Measurements on unstrained NaF (Fm-3m) find an optical gap of 10.71 eV.
Task: estimate the HSE06@PBE result for villiaumite (NaF) (+2% strain along [111], no Poisson relaxation).
Answer: calculated E_gap 8.31 eV

Experiment gives ZnF2 (P42/mnm) a band gap of 7.0 eV.
Task: estimate the GW (G0W0@PBEsol) result for rutile ZnF2 (space group P42/mnm).
Answer: calculated E_gap 7.07 eV